DFT results

HSE06@PBE gives a nanosheet of AlAs (aluminium arsenide) an electron affinity of 3.6 eV.

PBE predicts that InGa3AlN5 in Cm has a shortest distance from N to its first shell of neighbours of 1.884 Å and a longest distance from N to its first shell of neighbours of 2.173 Å.

PET-OMat-S (machine-learned potential) predicts that VGeSi in F222 (+1.6% biaxial strain parallel to (010)) has an energy relative to the unstrained cell of 8.242 meV/atom and a mean in-plane stress, positive in tension of 5.817 GPa.

LDA gives Sr4GeBr4 in P-43m (remark: without LO-TO splitting) a top optical phonon of 164 cm-1.

PBEsol predicts that NbTaLi2O6 in R-3 has a mean electron mass of 0.61 m_e.

Measurements on GaInZn3O6 (R-3m) at ambient pressure find an electron mass of 0.2 m_e (Seebeck coefficient against carrier density). PBEsol predicts that GaInZn3O6 in R3m (at 3 GPa) has a mean electron mass of 0.18 m_e.

MACE-MPA-0+D3(BJ) (machine-learned potential) predicts that Zn5CdS6 in P3m1 has an energy of formation of -0.8 eV/atom.

PBEsol predicts that WSnLi2Te6 in R3 has a density of states within about 0.2 eV of the Fermi level of 0.492 states/eV per atom.

GFN1-xTB (tight binding) gives AlB4N4As in Cm a lowest optical phonon at the zone centre (negative if imaginary) of 49.83 cm⁻¹.

In experiments on unstrained SiO2 (P3221), the volume is 12.57 Å³/atom (diffraction). PBE gives α-quartz silicon(IV) oxide in P3_221 (-1% biaxial strain parallel to (0001)) a volume of 13 Å³/atom.

r²SCAN+rVV10 predicts that Mn3ZnTe4 in P-43m has a net moment of 1.9 μB/atom.

rSCAN gives ZnMgSSe in P3m1 a hole mass (harmonic mean over directions) of 0.454 m_e.

r2SCAN predicts that ZrSi5C3Ge3 in P3m1 has a density of states within about 0.4 eV of the Fermi level of 0.203 states/eV per atom.

HSE06@PBE predicts that Ge6TeSe5 in Cm (uniaxial strain ∥ [001]: -1.2%) (remark: doubtful: the step to a band edge, which was taken from another method's bands, may not hold here) has a calculated band gap of 0.3 eV.

PBE gives FeNiB2 in Amm2 (+1.5% uniaxial strain along [100]) a volume of 8 Å³/atom.

PBEsol predicts that Zr5CN4 in R-3m (+1.6% biaxial strain parallel to (10-10)) has a calculated band gap of 0.0 eV.

PBE0@PBE predicts that Ga2AlP3 in P3m1 (+1% biaxial strain in the (11-20) plane) has a calculated band gap of 2.9 eV.

SCAN predicts that C15 CaAl2 in Fd-3m has a density of states within about 0.2 eV of the Fermi level of 0.446 states/eV per atom.

PBEsol gives ZrHfSr2O6 in P4/mmm (fixed Ba2HfZrO6 cell) (remark: doubtful) a hole mass (harmonic mean over directions) of 1.260 m_e.

PBEsol predicts that ZnMgGe2O6 in R3 (+3% biaxial strain parallel to (0001)) has an energy relative to the unstrained cell of 22.17 meV/atom and a mean in-plane stress, positive in tension of 12.02 GPa.

PBE gives KTlSnF6 in P3m1 a bulk modulus of 22 GPa.

PBE gives SnHfSe4 in I4_1/a a volume of 25 Å³/atom.

PBEsol predicts that Sn2WHfO8 in Pmmm has an energy of formation of -2.1 eV/atom.

r²SCAN+rVV10 gives Ti2CS2 in I4/mmm a volume of 18 Å³/atom.